Simulation summary

Within LDA, the (112̄0) face of CdHgSe₂ (P3m1) (slab thickness = 8.7 Å) is found to have an electron affinity of 4.8 eV.

The (010) surface of AgCuS (Cmcm) (10.3 Å film) was studied in PBE, where its electron affinity equals 4.3 eV.

Within PBE+D3(BJ), a freestanding sheet of InSbTe₃ (R3m) (1-layer-thick film) (remark: doubtful) is found to have an ionisation energy of 4.8 eV.

A sheet of 3R-MoS2 (R3m) (2 layers) was studied in PBE+rVV10L, where its cleavage energy E_cl equals 0.3 J m⁻².

Within HSE06, GeO₈Si₃ (C2) (remark: doubtful: it includes the strain energy of another functional's geometry) is found to have an excess enthalpy over a mechanical mixture of P43212 SiO₂ and P43212 GeO₂ of 7.218 meV/atom.

HoN (Fm-3m) was studied in MACE-MPA-0 (machine-learned potential), where its atomic volume equals 14 A^3/atom. In experiments on it, the volume is 14.44 Å³/atom (diffraction).

Within PBEsol, the (0001) surface of hexagonal WSi2 (P6222) (11.0 Å film) is found to have a mean NN distance of 2.495 Å, a z_max − z_min of the slab's atomic positions of 8.942 Å and a shortest interatomic distance d_min of 2.427 Å.

A freestanding sheet of CrBr₃ (chromium(III) bromide) was studied in HSEsol, where its largest atomic spin magnetic moment equals 3.031 Bohr magnetons.

Within PBEsol, Ag substituting for Hg in HgZn2SeTe2 (Cm) (under +4.5% of biaxial strain in the (10-10) plane (on the ordered crystal's own axes), 1 in 4) is found to have a calculated HOMO-LUMO energy gap ΔE_HL of 0.000 eV.

The (112̄0) face of ZnSiN₂ (zinc silicon nitride) (P3m1) (slab thickness = 4.6 Å) was studied in PBEsol, where its electron affinity equals 4.5 eV.

Within PBEsol, GaN₂Sc (P3m1) (remark: doubtful: it includes the strain energy of another functional's geometry) is found to have a formation energy per atom of -1.1 eV per atom.

Within PBEsol, niccolite (nickel monoarsenide) is found to have a DOS near E_F (about ±0.4 eV) of 0.565 states/eV per atom.